DFT (LDA) predicts that Ti2SiGe (100) [C2/m, no. 12] (4.3 Å film) has a theoretical band gap of 0.00 eV. r²SCAN+rVV10 predicts that MoWN2 (100) [Imm2, no. 44] (8.6 Å film) has a theoretical band gap of 0.00 eV. LAK predicts that the (100) surface of HfZrSe4 [I-4m2] (10.5 Å film) has a theoretical band gap of 0.92 eV. hybrid DFT (HSE06) predicts that a sheet of Mo2S3Te [P21/m, no. 11] (2 layers) has a theoretical band gap of 1.63 eV. hybrid DFT (HSE06) predicts that the (010) surface of MgZn2O3 [Imm2] (19.6 Å film) has a theoretical band gap of 3.12 eV. Measurements on MgZn2O3 (alloy, P63mc) find a band gap of 3.99 eV (film, optical transmission). DFT (PBEsol) predicts that rock-salt PbTe has a theoretical band gap of 0.72 eV. Measurements on it find a band gap of 0.32 eV (rock salt, 300 K). DFT (r2SCAN) predicts that NaCl-type ThS has a theoretical band gap of 0.00 eV. Measurements on it find a band gap of 0 eV (a metal, no gap). DFT (PBEsol) gives VTaTi2O8 [P1, no. 1] a theoretical band gap of 0.00 eV. HSE06@PBE predicts that Sn2GeSeTe2 [P21/m, no. 11] (remark: doubtful: the step to a band edge, which was taken from another method's bands, may not hold here) has a theoretical band gap of 0.38 eV. vdW-DF-cx gives the (010) surface of In3GaSb4 [Cm] (9.2 Å film) a theoretical band gap of 0.71 eV. hybrid DFT (HSE06) gives BeLiAs (100) [P4/nmm, no. 129] (7.5 Å film) a theoretical band gap of 1.94 eV. HSE06@PBE gives HfO2 (100) [Pca21, no. 29] (7.8 Å film) a theoretical band gap of 5.84 eV. In experiments on bulk HfO2 (phase not stated), the band gap is 5.8 eV. DFT (LDA) predicts that TiHf (100) [C2, no. 5] (14.4 Å film) has a theoretical band gap of 0.00 eV. DFT (PBEsol) predicts that HfTiCrN3 (010) [Imm2, no. 44] (4.3 Å film) has a theoretical band gap of 0.00 eV. hybrid DFT (HSE06) gives HgCdSTe (11-20) [P3m1, no. 156] (6.6 Å film) a theoretical band gap of 2.16 eV. PBE0@PBE predicts that alpha-cristobalite SiO2 (001) [P41212, no. 92] (5.3 Å film) has a theoretical band gap of 6.12 eV. When bulk SiO2 (amorphous, fused silica) is measured, the band gap is 9.0 eV (298 K). hybrid DFT (HSE06) predicts that the (001) surface of tetragonal scheelite BiVO4 [I41/a] (11.8 Å film) has a theoretical band gap of 3.46 eV. DFT (LDA) gives ZnMg2O3 (010) [Immm, no. 71] (6.3 Å film) a theoretical band gap of 2.33 eV. DFT (LDA) predicts that Cu2BrCl [Cm, no. 8] has a theoretical band gap of 0.34 eV. vdW-DF2 gives CaF2-type NiSi2 (110) (9.5 Å film) a theoretical band gap of 0.00 eV. DFT (LDA) predicts that NbYO4 (001) [P2/c, no. 13] (10.5 Å film) has a theoretical band gap of 3.49 eV. In experiments on NbYO4 (C2/c), the optical gap is 4.4 eV (at an unstated temperature, from Tauc plots of transmittance, on a single crystal). PBE+D3(BJ) predicts that ZnMgO2 (11-20) [P3m1, no. 156] (4.9 Å film) has a theoretical band gap of 2.21 eV. As measured, ZnMgO2 (alloy, P63mc) has a band gap of 4.5 eV (film). HSE06@PBE gives a sheet of alpha-PbO [P4/nmm, no. 129] (2 layers) a theoretical band gap of 2.86 eV. In experiments on bulk PbO (litharge (α, tetragonal), P4/nmm), the band gap is 1.9 eV. HSE06@PBE predicts that cubic SrF2 has a theoretical band gap of 8.84 eV.